- sulvanite Cu3NbTe4 (space group P-43m): HSE06 calculated direct gap E_g^dir 2.01 eV
- rhombohedral SrCeN2 (space group R-3m): r2SCAN+rVV10 net magnetic moment μ 0.00 μB/atom
- ilmenite-type LiNbO3 (space group R-3), C_i: r2SCAN binding energy E_b of one inserted C atom -4.62 eV, excess volume of the cell with one added C atom over the pristine cell 9.2 Å³, change in total magnetic moment of the cell on adding one C atom 0.00 Bohr magnetons
- rhombohedral GaSiTe (space group R-3m): r2SCAN+rVV10 net magnetic moment μ 0.00 μB/atom
- monoclinic In2ZrSe3 (space group P2_1/m): r2SCAN+rVV10 E_form of the lowest-energy stoichiometric antisite pair 1.89 eV
- CdAlSbSe (space group R3m), neutral Se vacancy: r2SCANh vacancy-induced change in total magnetic moment 0.00 Bohr magnetons
- tetragonal Y2AgCd (space group P4/mmm): r2SCAN rigidity modulus 29 GPa, Young modulus 75 GPa
- tetragonal HfCuGeAs (space group P4/nmm): r2SCAN rigidity modulus 75 GPa, Young modulus 188 GPa
- tetragonal ZnCl2 (space group I-42d), non-spin-polarized: r2SCAN+rVV10 density ρ 3.14 g/cm3, crystal binding energy relative to isolated atoms 2.86 eV per atom; vs experiment: ZnCl2 (phase not stated): cohesive energy = 789.14 kJ/mol (standard enthalpy of atomisation at 298 K); ZnCl2 (α, I-42d): density = 2.91 g/cm³
- Ge2TeSe (space group R-3m): HSE06 calculated direct gap E_g^dir 0.53 eV, calculated band gap including spin-orbit coupling 0.43 eV
- tetragonal LaOTeSe2 (space group P4/nmm): r2SCAN+rVV10 rigidity modulus 30 GPa, Young modulus 79 GPa
- cubic Ca6ZrO8 (space group Fm-3m): r2SCAN α_V/3 at 300 K (r2SCAN, full QHA) 11.8 ppm/°C, r²SCAN fraction of the positive part of CTE(300 K) compensated by modes with γ_i < 0 0.00 %
- tetragonal Bi2O2Te (space group I4/mmm): r2SCAN equilibrium crystal shape (ECS) elongation 1, flatness of the equilibrium crystal habit 1.089, fraction of the Wulff shape covered by the predominant {hkl} family 38 %, ⟨γ⟩_Wulff 0.40 J/m², E_f of a 5 nm nanoparticle -0.890 eV per atom, Wulff shape sphericity Ψ 0.96
- hexagonal Pu2Ga (space group P6_3/mmc): r2SCAN E_form of the lowest-energy stoichiometric antisite pair 1.15 eV
- hexagonal V64RhAl31C32 (space group P-6m2): PBEsol volume per atom 11.7 Å³/atom
- orthorhombic TiOsSi (space group Ima2), (101) face: r2SCAN surface energy γ 2.27 J/m²
- HgCd24Be7O32 (space group Cm): HSE06 calculated band gap 1.65 eV
- orthorhombic BaNb2O6 (space group Pmma): r2SCAN volume per atom 14.1 Å³/atom; vs experiment: BaNb2O6 (P21/c): volume = 13.86 Å³/atom (diffraction)
- pyrochlore Hg2Nb2O7, (110) face: r2SCAN+rVV10 (remark: a learned potential puts a cut that couldn't be used 0.56 J/m² lower; the crystal distorts in a learned potential) E_vac − E_CBM (semilocal DFT) 4.33 eV, ionisation energy I at the semilocal level 5.37 eV
- monoclinic PbZrO4 (space group P2/c): r2SCAN+rVV10 volume per atom 13.0 Å³/atom
- V2Cu3Sb4 (space group P63/mmc): r2SCAN average formation energy E_f for a vacancy set 1.13 eV
- NaCl-type RaO, non-spin-polarized: HSE06 calculated direct gap E_g^dir 3.09 eV, density ρ 8.63 g/cm3
- Ag2SiTe3 (space group Cmc21): r2SCAN+rVV10 bulk modulus K 48 GPa
- triclinic Ca8La8NiCo7Nb8O48 (space group P1): r2SCAN+U max. atomic moment 2.62 Bohr magnetons, μ_0M 0.01 T, ferromagnetic stabilization energy relative to the lowest competing magnetic order -6 meV per magnetic atom
- trigonal Zr6CN2 (space group P-31m), (2-1-11) face: r2SCAN surface energy γ 1.64 J/m²
- orthorhombic Sc3Co4P4 (space group Immm), (011) face: r2SCAN surface energy γ 1.64 J/m²
- orthorhombic ScPtSi (space group Pnma), (101) face: RPBE adsorption energy of CO calculated with the RPBE functional -1.10 eV, RPBE adsorption energy of F -1.86 eV, E_ads(CO) − E_ads(F) (RPBE) 0.76 eV
- orthorhombic SrAl2Se4 (space group Cccm): r2SCAN formation energy -1.48 eV per atom
- 9R-BaSiO3, Rh_Si: the study of a defect in HSE06 (in r2SCAN's lattice) donor level below the CBM (HSE06) 5.22 eV, acceptor transition level of the defect above the valence band maximum (HSE06) 0.86 eV, ionisation energy of the defect's deepest level with respect to the nearer band edge (HSE06) 1.54 eV
- tetragonal YZr4N4 (space group I4/m): r2SCAN formation energy -1.74 eV per atom
- HfCd7Sb16 (space group I222), (101) surface: r2SCAN+rVV10 surface energy γ 0.48 J/m²
- marcasite-type RuN2, dilute Hg impurity: r2SCAN solution enthalpy ΔH_sol of mercury 3.10 eV, solution energy of Hg referenced to its chemical potential at saturation 3.10 eV, volume change per Hg solute atom 7.5 Å³